Simulation summary

With HSE12s, we obtain for rhombohedral Cd4ZnSeTe4 [R3m] a calculated E_g of 1.33 eV.

Calculations on rhombohedral V2NbMoC3 [R3m] with DFT-PBEsol yield a calculated E_g of 0.00 eV.

Calculations on BaZnGa2Al [I-4m2] with DFT-HSE06 yield a calculated E_g of 0.00 eV.

With DD-r2SCANH, we obtain for monoclinic Cs2ScAlTe4 [C2] a calculated E_g of 3.59 eV.

Calculations on orthorhombic WMoSiN [Pmm2] with DFT-HSE06 yield a calculated E_g of 0.00 eV.

Calculations on tetragonal RbZn4P2As [P4/mmm] with DFT-HSE06 yield a calculated E_g of 0.96 eV.

With DFT-HSE06, we obtain for cubic Pb3SnO [Pm-3m] (fixed Ca3SnO cell) a calculated E_g of 0.00 eV.

With DFT (LDA), we obtain for cubic KNa2Bi [Fm-3m] (fixed KNa2Sb cell) a calculated E_g of 0.32 eV.

With HSEsol, we obtain for monoclinic Ag3In2I5 [C2/m] a calculated E_g of 1.94 eV.

Calculations on monoclinic HgTl2PbCl4 [C2/m] with DFT-HSE06 yield a calculated E_g of 2.86 eV.

Calculations on Cu2GaAlTe2Se2 [C2] with mBJ yield a calculated E_g of 1.21 eV.

When BaSe (Fm-3m) is measured, the band gap is 3.58 eV. With B3PW91, we obtain for rock salt barium selenide a calculated E_g of 3.22 eV.

With HSEsol, we obtain for hexagonal BaZnGa [P63/mmc] (fixed SrZnGa cell) (remark: doubtful: it relaxed to a cell whose proportions differ from the given one's by over 8%) a calculated E_g of 0.00 eV.

Calculations on Ca2AlTaO6 [Fm-3m] with Hartree-Fock yield a calculated E_g of 13.80 eV.

Calculations on Zn3S2Te [P3m1] (-1% biaxial strain in the (0001) plane) with WC yield a calculated E_g of 0.15 eV.

With DFT-PBEsol, we obtain for DyTi2Co2 [I4/mmm] (+1.5% uniaxial strain along [100], other dimensions held) a calculated E_g of 0.00 eV.

Calculations on trigonal CuScSe2 [P3m1] with OFR2 yield a calculated E_g of 0.84 eV.

Calculations on orthorhombic InGa3Sb2As2 [Amm2] with DFT-PBEsol yield a calculated E_g of 0.00 eV.

With TASK, we obtain for cubic Cs2LiScCl6 [Fm-3m] a calculated E_g of 4.89 eV.

Calculations on trigonal BaZn2N2 [P-3m1] with DFT-r2SCAN yield a calculated E_g of 1.17 eV.

Calculations on RbVOBr2Cl2 [C2] with B1WC yield a calculated E_g of 2.01 eV.

Calculations on tetragonal Rb2CdGeSe4 [I-42m] with r2SCAN+D3(BJ) yield a calculated E_g of 2.17 eV.

In experiments on CuGaSeS (I-42d), the optical gap is 1.92 eV (absorption). Calculations on monoclinic CuGaSeS [Cc] with DFT-HSE06 yield a calculated E_g of 1.75 eV.

Calculations on tetragonal La3SnC [I4mm] with DFT-HSE06 yield a calculated E_g of 0.00 eV.